First-principles data

Formula & Symmetry & System & lab value & Functional & Result \\
\hline
hexagonal ordered YIn$_{0.5}$Ga$_{0.5}$S$_{3}$ & P$\bar{6}$m2, #187 & at 6 GPa & - & r2SCAN & a-axis length 4.137 Å; c 14.98 Å; density 4.149 g/cm3; average nearest-neighbor distance 2.473 Å; min. S–1NN distance 2.338 Å; largest S–ligand distance in the first coordination shell 2.727 Å \\
tetragonal ordered BaZr$_{0.5}$Ti$_{0.5}$O$_{3}$ & P4/mmm, #123 & -1.5% equibiaxial strain in (110) & - & PBE & a-axis length 5.807 Å; c 4.087 Å; density 6.144 g/cm3; average nearest-neighbor distance 2.183 Å; min. Ba–1NN distance 2.879 Å; largest Ba–ligand distance in the first coordination shell 2.916 Å \\
monoclinic Y$_{3}$In$_{2}$Al$_{2}$GaN$_{8}$ & Cm, #8 & -2.4% uniaxial deformation along [100] & - & PBEsol & a-axis length 20.58 Å; cell length b 3.239 Å; c 5.651 Å; density 6.483 g/cm3; average nearest-neighbor distance 2.179 Å; min. Al–1NN distance 2.073 Å \\
K2NiF4 & I4/mmm & - & a = 4.01, c = 13.087 Å (298 K, powder X-ray diffraction) & PBEsol & a-axis length 3.986 Å; c 12.95 Å; density 3.436 g/cm3; average nearest-neighbor distance 2.169 Å \\
tetragonal silver antimony diselenide (AgSbSe$_{2}$) & P4/mmm, #123 & -0.75% uniaxial deformation along [110] & unstrained AgSbSe2 (halite, Fm-3m): density = 6.6 g/cm³ & r2SCAN & a-axis length 4.078 Å; c 5.633 Å; density 6.872 g/cm3; average nearest-neighbor distance 2.816 Å; min. Ag–1NN distance 2.816 Å; largest Ag–ligand distance in the first coordination shell 2.897 Å \\
RbLiSe & F-43m & - & - & r2SCAN & a-axis length 7.368 Å; density 2.846 g/cm3; average nearest-neighbor distance 3.190 Å \\
trigonal ordered Ge$_{1.5}$Si$_{0.5}$C & P3m1, #156 & at 2 GPa & - & rVV10 & a-axis length 3.127 Å; c 11.03 Å; density 4.801 g/cm3; average nearest-neighbor distance 2.036 Å; min. Ge–1NN distance 1.936 Å; largest Ge–ligand distance in the first coordination shell 2.516 Å \\
Sr2BiTaO6 & P4/mmm & at 3 GPa & - & PBE & a-axis length 4.242 Å; c 8.485 Å; density 7.190 g/cm3; average nearest-neighbor distance 2.235 Å; min. Bi–1NN distance 2.121 Å; largest Bi–ligand distance in the first coordination shell 2.317 Å \\
monoclinic Hf$_{5}$Zr$_{2}$C$_{7}$ & C2/m, #12 & -2% equibiaxial strain in (100) & - & PBEsol & a-axis length 10.97 Å; cell length b 3.204 Å; c 9.613 Å; density 11.45 g/cm3; average nearest-neighbor distance 2.270 Å; min. Zr–1NN distance 2.285 Å \\
TaV3O8 & Cmmm & -1.6% biaxial strain in the (100) plane & - & PBEsol & a-axis length 6.526 Å; cell length b 6.418 Å; c 5.707 Å; density 6.416 g/cm3; average nearest-neighbor distance 1.915 Å; min. Ta–1NN distance 1.965 Å \\
tetragonal VNi$_{15}$Si$_{4}$ & P4/mmm, #123 & - & - & PBE & a-axis length 3.509 Å; c 17.52 Å \\
SrMn2O4 & C2/c & +1% uniaxial strain along [100] & - & PBE & a-axis length 8.582 Å; cell length b 9.835 Å; c 6.041 Å; density 4.871 g/cm3; average nearest-neighbor distance 1.983 Å; min. Mn–1NN distance 1.885 Å \\